Simulation summary

GaTa4Si (P4/mcc) by r2SCAN, for the best-conducting or the mean polarisation (remark: above a zero of ε1 at 1.19 eV that is too damped to count) -> lowest plasmon energy for the electric field along the most conductive direction or averaged over directions 21.13 eV
CdAlSbTe (Cc) by HSEsol -> magnetization M 0.00 μB per atom
YTa3N6 (P21/m) by DFT-HSE06 -> computed energy gap 0.97 eV
xenotime-type scandium arsenate by DFT-HSE06 -> heat of formation -2.36 eV per atom
Zn2BaSi2O7 (Cmcm) by DD-r2SCANH with spin-orbit coupling -> smallest vertical gap relative to the band gap E_g, both from DD-r2SCANH 0.17 eV
MgSrBaTeO6 (F-43m) by HSE06, with r2SCAN's spin-orbit correction -> computed energy gap of the photodiode's absorbing layer 4.34 eV
Al4ZnSr3 (P6_3mc), (0001) face by DFT-r2SCAN -> γ_surf 0.63 J/m2
BiSr4NTe (I4mm) by r2SCAN+rVV10 -> frequency of the most intense infrared-active mode 313 1/cm, integrated intensity of the strongest infrared band 2551 km/mol per formula unit, total integrated infrared absorption intensity per unit volume 19.63 km/mol per Å³, IR intensity ratio I_max/ΣI 59 %, maximum zone-center phonon frequency without the nonanalytic correction 317 1/cm
GaY3S6 (R3) by perturbation theory (r2SCAN) -> high-frequency dielectric constant used as input to AMSET 6.4
GaZr4C3 (P6_3/mmc) by DFT-r2SCAN -> magnetization M 0.00 μB per atom
LuInO3 (R-3), temperature: 300, mass of: Lu, mass: 88.9 by Boltzmann equation in the hybrid HSE06, with Lu's mass set to 88.9 -> coherence fraction κ_C/κ_L at room temperature (HSE06 phonon BTE, one element's mass changed) 2.73 %, proportion of heat-carrying phonon scattering due to 4-phonon interactions at room temperature (Peierls-Boltzmann equation, HSE06 hybrid functional, one element assigned a different mass) 3.8 %, 50% heat accumulation mean free path Λ_50 at room temperature from the Boltzmann transport equation (HSE06, mass substitution on one element) 90.8 nm, κ_lat(300 K) along the a axis from the BTE with HSE06 force constants and mass substitution on one element 12.68 W/mK, b-axis lattice thermal conductivity κ_lat at room temperature with mass substitution on one element (HSE06, phonon BTE) 12.68 W/mK, c-axis lattice thermal conductivity κ_l at room temperature from Boltzmann transport with the HSE06 hybrid functional and a modified mass for one element 12.33 W/mK
CdNi2Sc6 (Immm) by DFT-r2SCAN -> computed energy gap 0.00 eV
Sr3Zn4Al2 (C2/m), (001) surface by DFT-r2SCAN -> γ_surf 0.57 J/m2
InGa2As3 (Cc) by r2SCAN+rVV10 -> a-axis lattice thermal conductivity at room temperature (r2SCAN, phonon BTE) 17.93 W/mK, lattice thermal conductivity along the b axis at room temperature (BTE, r2SCAN) 16.05 W/mK, lattice contribution to the c-axis thermal conductivity at room temperature from Boltzmann transport theory at the r2SCAN level 16.58 W/mK, phonon mean free path at 50% cumulative lattice thermal conductivity at room temperature (BTE, r2SCAN) 270.6 nm, isotropic average of the lattice thermal conductivity tensor at room temperature without isotopic disorder (phonon Boltzmann equation, r2SCAN meta-GGA) 16.97 W/mK, Γ_4ph/Γ_total of heat-carrying phonons at room temperature (r2SCAN, BTE) 9.7 %
Be2Ni3Si (P-3m1), (10-11) face, spin polarization neglected by DFT-PBEsol -> work function 4.71 eV
pyroxene MnNaGe2O6 by DFT-r2SCAN -> computed energy gap 0.85 eV
Al2CuLi5 (Pbam) by anisotropic Eliashberg theory in r2SCAN -> superconducting transition temperature from anisotropic Eliashberg theory in r2SCAN, including any correction for spin-orbit coupling 1.3 K
Ca3ZnTe4 (P-43m) by HSE06, with r2SCAN's spin-orbit correction -> computed energy gap of the photodiode's absorbing layer 2.44 eV
Nb5HfC4 (C2/m), (100) face by DFT-r2SCAN -> γ_surf 2.26 J/m2
VCu3O6 (Cmc2_1) by r2SCAN+U -> shear modulus μ 32 GPa, Young's modulus E 82 GPa
Cd3BeTe4 (I-42m) by HSEsol (remark: without LO-TO splitting) -> highest optical phonon frequency at Γ 436 1/cm
Al10Os2Lu (Cmcm) by DFT-r2SCAN -> volume 16.0 A^3/atom; vs observed: volume 16.17 Å³/atom (293 K, diffraction)
FeSb4 (C2/m) by DFT-PBEsol -> magnetization M 0.00 μB per atom
ZnRh3B (Pm-3m) by DFT-r2SCAN -> shear modulus μ 98.3 GPa, Young's modulus E 255 GPa
RuNiNp (Imma) by r2SCAN, by a search for non-collinear orders -> total magnetic moment allowing for noncollinear order 0.00 μB per formula unit
pyrite-type MgTe2 (Pa-3) by r2SCAN+rVV10 -> computed energy gap 1.34 eV
Co5Al6 (P-3m1) by DFT-r2SCAN -> heat of formation -0.45 eV per atom
ordered CdSn0.5Si0.5As2 (I-4) by G0W0@r2SCAN, with spin-orbit coupling where it matters, at 300 K -> conduction-band density of states mass from G₀W₀ 0.05 m_0
Ga7Au3Ho (R-3c) by DFT-r2SCAN -> spectral bandwidth of optical hyperbolicity 0.00 eV, metric chroma (C*) 1, lightness in CIE L*a*b* colour space 85, a* value 0.00, b* color value (+ yellow, − blue) 1, lowest principal plasma energy 2.27 eV
TiLiNa2F6 (P2_1/c) by r2SCAN+U -> frequency of the lowest-lying optic mode at the zone centre 76 1/cm
AlZn2AgTe4 (I-42m) by DFT-HSE06 -> computed energy gap 2.08 eV
NaCa3RuO6 (R-3c) by DFT-HSE06 -> computed energy gap 2.83 eV